Simulation summary

r²SCAN+rVV10 predicts that a (100) slab of Ti4Cd2N [Fd-3m] has an electron work function of 3.94 eV.
r2SCAN predicts that a (001) slab of CuAlP2S6 [P21] (slab: large) has a r²SCAN adsorption energy of CO of -0.42 eV.
r2SCAN gives DyTl [Pm-3m] an elastic shear modulus of 20 GPa and a tensile modulus of 54 GPa.
r2SCAN gives CrB-type CaSi a D_calc of 2.39 g/cm3, a cohesion energy of 3.98 eV atom⁻¹ and a DOS at the Fermi level of 0.368 per eV per atom. As measured, it has a density of 2.39 g/cm³.
r²SCAN+U predicts that CrThSbO6 [P-31c] has an elastic shear modulus of 72 GPa and a tensile modulus of 192 GPa.
r2SCAN gives a (210) slab of InNbO3 [Fd-3m] (remark: perhaps lowered by a distortion) a γ_surf of 0.66 J m⁻².
HSE06 gives TiAs2O7 [C2/c] a volume per atom of 12.7 Å^3/atom. In experiments on it, the volume is 12.46 Å³/atom (298 K, diffraction).
r2SCAN gives Dy5Ge3C [P63/mcm] a D_calc of 8.62 g/cm3, an E_hull (compound itself excluded from the hull) of 29 meV atom⁻¹ and a DOS at the Fermi level of 0.73 per eV per atom.
r2SCAN gives BaGeN [P4/nmm] a volume per atom of 22.3 Å^3/atom.
a search for surface states (r²SCAN) predicts that OsSbS [P21/c] (remark: may differ on a face or cut of like energy) has a computed band gap narrowing due to unoccupied surface states of 0.69 eV, a computed energy by which filled surface states extend into the bandgap of 0.29 eV and a computed part of the energy gap Eg taken up by surface states of 0.98 eV.
r²SCAN+rVV10 predicts that TiGa15Bi8P8 [C2] has a D_calc of 6.22 g/cm3, an E_hull (compound itself excluded from the hull) of 126 meV atom⁻¹ and a cohesion energy of 3.28 eV atom⁻¹.
vdW-DF-cx gives RhAs2 [P21/c] a computed band gap of 0.26 eV. Experimentally, RhAs2 (P21/c) has an optical gap of 1.15 eV (300 K, direct).
r2SCAN gives a (110) slab of Cu16AlB15Se32 [I-4] a γ_surf of 0.29 J m⁻².
r²SCAN+rVV10 predicts that Ag16PdSn7Se16S8 [P1] has a K0 of 43 GPa.
r2SCAN predicts that a dilute Ti solute in TaRu7 [P-6m2] has an enthalpy of solution of Ti of -1.06 eV, an enthalpy of solution of Ti at saturation of 0.62 eV and a misfit volume of Ti of -2.2 Å3.
r2SCAN gives a (121) slab of orthorhombic perovskite LaVO3 a r²SCAN adsorption energy of OH of -1.57 eV, a r²SCAN adsorption energy of OOH of 1.98 eV and an E_ads(OH) − E_ads(OOH) (r2SCAN) of -3.555 eV.
r2SCAN gives Ag2InGaTe2Se2 [C2] a D_calc of 5.76 g/cm3, an E_hull (compound itself excluded from the hull) of 24 meV atom⁻¹ and a cohesion energy of 3.00 eV atom⁻¹.
r²SCAN+rVV10, harmonic gives NbPdTe2 [P21/c] a lowest zone-center optical phonon frequency from r2SCAN (imaginary modes shown as negative) of 50 cm⁻¹, a maximum Γ-point phonon frequency ω_max (r²SCAN, no non-analytic term correction) of 233 cm⁻¹, a r2SCAN frequency of the softest cell-doubling mode (imaginary shown as negative) of 11 cm⁻¹, a most negative vibrational frequency with the r2SCAN meta-GGA (0 if all frequencies are real) of 0 cm⁻¹, a maximum phonon wavenumber at the r2SCAN level of 233 cm⁻¹ and a r²SCAN mean phonon frequency of 132 cm⁻¹.
r2SCAN gives LaB12 [Fm-3m] a D_calc of 4.02 g/cm3, a cohesion energy of 6.21 eV atom⁻¹ and a DOS at the Fermi level of 0.084 per eV per atom.
r2SCAN gives Y5Pd2 [C2/c] (remark: another defect is cheaper) an energy cost of the most favourable interchange of two atoms of different species of 3.61 eV.
r2SCAN predicts that Nb8Rh [R-3] has a volume per atom of 17.4 Å^3/atom.
RPBE predicts that a (112) slab of Fe3Co4Ge [P4/mmm] has a RPBE E_ads(N2, molecular) of -0.10 eV.
HSEsol gives CsSmGeSe4 [P212121] (remark: 4f moments left out) a magnetization M of 0.00 μB/atom.
r²SCAN+rVV10 gives Ca2Pd4Al3 [Cmce] a D_calc of 6.07 g/cm3, an E_hull (compound itself excluded from the hull) of 11 meV atom⁻¹, a cohesion energy of 4.54 eV atom⁻¹ and a DOS at the Fermi level of 0.38 per eV per atom.